Calculated properties

Compound & Symmetry & System & Functional & Remark & Result & measured \\
\hline
indium trifluoride & Cmcm, #63 & - & r²SCAN & - & magnetic moment per atom 0.00 μB per atom & - \\
GaCr(BO3)2 & R-3 & temperature: 300, grain: 20 & r²SCAN & - & proportion of heat-carrying phonon scattering due to four-phonon interactions in an r2SCAN BTE calculation at room temperature 2.6 %; phonon mean free path at which the normalized cumulative κ$_L$ reaches 0.5 (BTE with r2SCAN, T = 300 K) 67.9 nm & - \\
ordered Ta$_{1.5}$Nb$_{0.5}$N$_3$ & P6$_3$/mcm, #193 & - & r2SCAN+rVV10 & - & polarization contrast in reflectance at 633 nm 25 points & - \\
FeNiBe2 & P4/mmm & (210) surface & r²SCAN & - & γ$_{surf}$ 2.85 J m⁻² & - \\
HP-bismuth sesquioxide(10-10) slab & - & - & r2SCAN+rVV10 & - & γ$_{surf}$ 0.60 J m⁻² & - \\
zinc-blende MnSe & F-43m & - & r²SCAN & - & mean atomic volume 24.9 Å³ per atom & volume 24.64 Å³/atom (diffraction) \\
ordered Ga$_{0.5}$Al$_{0.5}$Sb & P-4m2, #115 & temperature: 300, mass of: Al, mass: 69.7 & Boltzmann equation in r2SCAN+rVV10, with Al's mass set to 69.7 & - & off-diagonal share of the phonon thermal conductivity at room temperature from r2SCAN Boltzmann transport with one atomic species assigned a different mass 0.11 %; four-phonon contribution to the total scattering rate of heat-carrying phonons at room temperature with one element's mass modified (BTE, r2SCAN) 23.2 %; phonon mean free path at 50% cumulative lattice thermal conductivity at room temperature (BTE, r2SCAN, one element's mass changed) 639.4 nm; BTE-calculated LTC along the a axis at room temperature using r2SCAN with one element assigned a different mass 37.62 W/(m·K); κ$_l$,b (300 K, BTE, r2SCAN, mass substitution on one element) 37.62 W/(m·K); c-axis lattice thermal conductivity at room temperature from the Boltzmann transport equation in r2SCAN with the atomic mass of one element altered 36.92 W/(m·K) & - \\
ordered Cs$_2$Te$_{1.5}$Se$_{0.5}$S(1 -1 0) slab & P1, #1 & - & r2SCAN+rVV10 & - & γ$_{surf}$ 0.26 J m⁻² & - \\
La$_2$AsI$_2$ & R-3m, #166 & - & vdW-DF3-opt2 & - & computed E$_g$ 0.00 eV & - \\
GaBeBO$_4$ & R-3, #148 & - & HSE & - & computed E$_g$ 6.31 eV & - \\
V$_3$CrCa$_4$O$_{12}$ & P-1, #2 & - & r2SCAN+U & without LO-TO splitting & top zone-centre optical mode 772 cm^-1 & - \\
GeSb$_2$(01-12) slab & P-3m1, #164 & - & r2SCAN+rVV10 & - & γ$_{surf}$ 0.50 J m⁻² & - \\